DFT results

Calculations on the calcium copper oxide CaCuO$_{2}$ (P4/mmm) with BLYP (remark: without LO-TO splitting) yield a highest Γ-point phonon frequency of 541 1/cm. Measurements on CaCuO2 (infinite-layer, P4/mmm) find a highest zone-centre phonon of 573 cm⁻¹ (film, 300 K, infrared reflectivity).
Calculations on bromellite (BeO) with AFQMC yield a cohesion energy of 6.196 eV atom⁻¹. In experiments on it, the cohesive energy is 1172 kJ/mol (heats of formation).
Calculations on CdZrIrNi (F-43m) with GGA-PBEsol (remark: without LO-TO splitting) yield a highest Γ-point phonon frequency of 194 1/cm.
With GW (G0W0@HSE06), we obtain for SrTiO3 (R3c) a calculated electronic band gap of 4.00 eV. Measurements on SrTiO3 (perovskite) find a band gap of 3.2 eV (approximate value).
With GGA-PBEsol, we obtain for the hafnium nickel silicide HfNi$_{2}$Si$_{2}$ (Fmmm) an electronic density of states near the Fermi level (within about 0.4 eV) of 0.552 states/eV per atom, a Voigt–Reuss–Hill shear modulus of 86.19 GPa, a modulus of elasticity (Hill average) of 224.9 GPa, an ω$_{max}$(Γ) of the simulation cell of 521.6 1/cm, a ν (Hill average) of 0.304 and a longitudinal wave velocity of the polycrystalline aggregate of 5.888 km s⁻¹.
Calculations on the tungsten aluminum germanide W$_{6}$AlGe (Pm$\bar{3}$) with HSE yield a B$_{0}$ of 285 GPa.
Calculations on In$_{3}$AlSb$_{3}$As (Pmm2) with r²SCAN yield a ΔE$_{f}$ of -0.27 eV atom⁻¹.
Calculations on Cd$_{5}$OSe$_{4}$ (I$\bar{4}$m2) with HSE yield a lowest q = 0 optical phonon frequency ν$_{opt}$ (minus sign if imaginary) of 32.59 1/cm.
With PBEsol+U, we obtain for CsErS2 (R-3m) a maximum site-projected spin moment of 2.936 μB.
With r2SCAN+SOC, we obtain for intermetallic LaLu$_{2}$Cu (P4mm) an electronic density of states near the Fermi level (within about 0.2 eV) of 1.380 states/eV per atom and a mean Fermi velocity ⟨v$_{F}$⟩ of 2.424 10⁵ m/s.
With WC, we obtain for intermetallic AgAuSn (F$\bar{4}$3m) an electronic density of states near the Fermi level (within about 0.2 eV) of 0.377 states/eV per atom and a mean Fermi velocity ⟨v$_{F}$⟩ of 10.87 10⁵ m/s.
Calculations on HgInAt4 (I-4) with AM05 (remark: doubtful: it includes the strain energy of another functional's geometry) yield a ΔE$_{f}$ of -0.43 eV atom⁻¹.